Task: estimate the r2SCAN result for In₂GaAlSe₄ (I4̄) (remark: doubtful).
Answer: m_e* 0.36 m_0

Q: What does AM05 give for zinc metasilicate (Ibam) (under uniaxial strain of +2% in the [001] direction, other dimensions fixed)?
A: The mean high-frequency relative permittivity is 2.685 and the long-wavelength index of refraction (isotropic average) is 1.639.
When unstrained ZnSiO3 (amorphous) is measured, the refractive index is 1.65 (at 589 nm).

Task: estimate the PBEsol result for Ca₂Ru₂O₇ (Fd3̄m).
Answer: cell volume per atom 11.8 Å3/atom

Q: What does AM05 give for MgZrCu4 (F-43m) (remark: doubtful: it includes the strain energy of another functional's geometry)?
A: The ΔE_f is -0.16 eV atom⁻¹.

Task: estimate the LDA result for α-PbO2-type GeO2 (Pbcn) (-2% biaxial strain in the (010) plane).
Answer: cell volume per atom 9.0 Å3/atom
In experiments on unstrained GeO2 (P42/mnm), the volume is 9.23 Å³/atom (diffraction).

Q: What does PET-OMat-S (machine-learned potential) give for URuSb₂ (P4/nmm)?
A: The cell volume per atom is 22.0 Å3/atom.

Q: What does r2SCAN give for Ta₄CrW₃N₄ (I4mm) ((001) in-plane biaxial strain of +3%, no out-of-plane cell relaxation)?
A: The mean nearest-neighbor separation is 2.191 Å, the distance from chromium to the closest atom in its first coordination shell is 2.100 Å and the longest Cr–neighbour distance in the first coordination sphere is 2.100 Å.

Task: estimate the r2SCAN result for W3Mo3Pt2 (P-4m2).
Answer: near-Fermi-level density of states (DOS, window half-width ≈ 0.2 eV) 0.752 states/eV per atom

Q: What does r2SCAN give for ordered HgSe₀.₈Te₀.₂ (R3m) ((0001)-plane biaxial strain: +3%)?
A: The E_strain is 13.19 meV/atom and the average in-plane stress (tensile positive) is 2.239 GPa.

Task: estimate the HSE06 result for Zn₄N (Pm3̄m).
Answer: calculated band gap E_g 0.00 eV

Q: What does r2SCAN give for Ni5Ge (C2/m) (+1% biaxial strain in the (100) plane)?
A: The longest Ni–neighbour distance in the first coordination sphere is 2.540 Å and the ε_zz (z normal to the (100) plane) is -0.825 %.

Task: estimate the PBEsol result for Co₅Ir (P4/mmm) ((001)-plane biaxial strain: -1%).
Answer: lattice parameter a 2.524 Å, lattice parameter c 10.37 Å, density ρ 12.25 g/cm³, mean nearest-neighbor separation 2.454 Å, distance from iridium to the closest atom in its first coordination shell 2.524 Å and longest Ir–neighbour distance in the first coordination sphere 2.574 Å